DFT results

SnCr2O4 (tin chromium oxide) (space group Ama2, no. 40) / DFT-r2SCAN / net magnetic moment 0.86 μB per atom
intermetallic PdCo (space group C2/m, no. 12) / DFT-PBEsol / net magnetic moment 1.11 μB per atom [experiment: PdCo (phase not stated): saturation moment per atom 1.16 μB]
CrZrCN (space group P4/mmm) / LAK / net magnetic moment 0.63 μB per atom
NdIr3B2 (space group P6/mmm), +2.4% uniaxial strain along [11-20] / DFT-PBEsol / net magnetic moment 0.56 μB per atom
V2WTiO8 (vanadium tungsten titanium oxide) (space group Pm, no. 6) / DFT-PBE / net magnetic moment 0.27 μB per atom
CrNiAs (space group P-62m), -2.4% biaxial strain in the (0001) plane / DFT-PBE / net magnetic moment 0.96 μB per atom [experiment: CrNiAs (P-62m): net moment 0.37 μB/atom (at 4.2 K, from magnetisation, by an Arrott plot, on a polycrystal)]
CeAlGe (cerium aluminum germanide) (space group I4_1md, no. 109), uniaxial strain ∥ [100]: +3% / DFT-PBEsol / net magnetic moment 0.30 μB per atom [experiment: unstrained CeAlGe (I41md): saturation moment per atom 0.4 μB (in a saturating field, along c, 1.8 K, vibrating-sample magnetometry at 140 kOe)]
alpha-Co (space group P6_3/mmc, no. 194) / revTPSS / net magnetic moment 1.61 μB per atom [experiment: saturation moment per atom 1.7 μB (hcp)]
Bi2RuFeO6 (bismuth ruthenium iron oxide) (space group C2/m, no. 12), under 1.5 GPa pressure / DFT-PBEsol / net magnetic moment 0.45 μB per atom
VAl2Ge (vanadium aluminum germanide) (space group P4/mmm, no. 123) / DFT (LDA) / net magnetic moment 0.25 μB per atom
rhombohedral BiFeO3 (space group R3c), at 8 GPa / SCAN / net magnetic moment 0.00 μB per atom [experiment: BiFeO3 (perovskite): saturation moment per atom 0.01 μB (in a saturating field, 5 K, weak ferromagnetism of canted antiferromagnet, epitaxial film, SQUID magnetometry)]
intermetallic Co3Ir (space group Pmm2, no. 25) / DFT-PBEsol / net magnetic moment 1.18 μB per atom